Computed values

Calculations on CaRh2Si2 (space group I4/mmm) with rVV10 yield a N(E) within ~0.2 eV of E_F of 0.340 states/eV per atom.
Calculations on hafnium incorporated on the gadolinium sublattice (Hf_Gd) in GdIr2 (space group Fd-3m) (1 out of 8) with DFT-PBEsol yield a ΔE_sub of 0.6 eV.
With DFT (r2SCAN), we obtain for the (101) surface of Ti4IrRh (space group P4/mmm) (8.7 Å film) an E_surf of 2.5 J m-2.
Calculations on Co5Ni4Cu3 (space group Cm) with DFT-PBEsol yield a mean nearest-neighbour (NN) distance of copper for a coordination number of 12 of 2.481 Å.
Calculations on TaWSi4 (space group P4/mmm) with DFT (r2SCAN) yield an atomic volume of 14 Å^3/atom.
With N12, we obtain for Sn5Ge5Si6 (space group Cm) an E_form of 0.2 eV atom⁻¹.
Calculations on the (110) surface plane of NbFeIrAl (space group F-43m) (film 4.3 angstroms in thickness) with r2SCAN+rVV10 yield a net magnetic moment μ of 0.3 μB/atom.
With PET-MAD-S 1.6 (machine-learned potential), we obtain for the (001) surface plane of VMo11 (space group Immm) (film 6.6 angstroms in thickness) an E_surf of 3.0 J m-2.
Calculations on chalcopyrite copper gallium selenide with hybrid DFT (HSE06) yield a calculated widest band gap in the vicinity of the Fermi level of 1.354 eV and a calculated highest occupied to lowest unoccupied eigenvalue gap of 1.354 eV. As measured, it has a band gap of 1.67 eV (chalcopyrite).
Calculations on cadmium incorporated on the bismuth sublattice (Cd_Bi) (site 1 of 2) in CaBi2RuO6 (space group R3) (1 out of 6) with DFT (r2SCAN) yield a N(E) within ~0.4 eV of E_F of 0.271 states/eV per atom, an electron spin polarization in an energy window around E_F of -99.27 %, a M_tot per cell of 7 μB and a maximum local spin moment of 1.522 μB.
With rSCAN, we obtain for Rb2GeClI3 (space group Immm) a hole effective mass (harmonic mean over directions) of 0.146 mₑ.
With PET-OMat-S (machine-learned potential), we obtain for CoRh3Sb8 (space group P1) a bulk modulus K of 102 GPa.
Calculations on Hf3CP (space group Cmcm) with HSE12s yield a N(E) within ~0.4 eV of E_F of 0.302 states/eV per atom.
Calculations on a 2D form of WTe2 (tungsten telluride) (space group P-6m2) (1L nanosheet) with HSE06+BSE yield a lowest direct exciton binding energy of 0.388 eV and a photon energy of the first optically allowed exciton resonance of 1.086 eV.
With WC, we obtain for La2PdGa10 (space group I4/mmm) a N(E) within ~0.4 eV of E_F of 0.298 states/eV per atom.
Calculations on a (001) slab of BaMg2Au (thickness: approx. 13 Å, indexing: ordered cell, substitution: In for outermost Mg) with rev-vdW-DF2 yield a N(E) within ~0.2 eV of E_F of 0.742 states/eV per atom.
With PBEsol+SOC, we obtain for EuAg2Si2 (space group Fmmm) a N(E) within ~0.4 eV of E_F of 1.210 states/eV per atom, a maximum local spin moment of 6.407 μB and a max. abs. orbital moment on a single atom of 0.509 μB.
With DFT (r2SCAN), we obtain for the (11-20) surface plane of Co2PdNi5 (space group R3m) (film 5.0 angstroms in thickness) a WF of 4.5 eV.
With WC, we obtain for the (100) surface plane of MgLaPd2Al (space group P4/nmm) (film 8.5 angstroms in thickness) (remark: doubtful: it includes the strain energy of another functional's geometry) an E_surf of 1.2 J m-2.
Calculations on the (100) surface plane of YRuO3 (space group Pnma) (film 8.7 angstroms in thickness) with DFT (r2SCAN) (remark: doubtful: the gap is so narrow that the bands may be crossed or inverted) yield a calculated band gap of 0.1 eV. In experiments on bulk YRuO3 (Pnma), the band gap is 0.07 eV (temperature dependence of resistivity).
With r2SCAN+SOC, we obtain for sodium incorporated on the strontium sublattice (Na_Sr) in BaSr2Pd (space group Cmcm) (1 out of 12) (remark: doubtful: it includes the strain energy of another functional's geometry) a ΔE_sub of 0.3 eV.
Calculations on beta-cobalt(II) pyroarsenate (space group C2/m) with HISS yield a net magnetic moment μ of 0.5 μB/atom.
Calculations on ZnGa2Se3Te (space group C2) with DFT-PBEsol yield an atomic volume of 25 Å^3/atom.
Calculations on a 2D form of NiV2F12 (space group P-1) (2-layer slab) with DFT (r2SCAN) (remark: doubtful) yield an electron effective mass m* of 8.39 mₑ.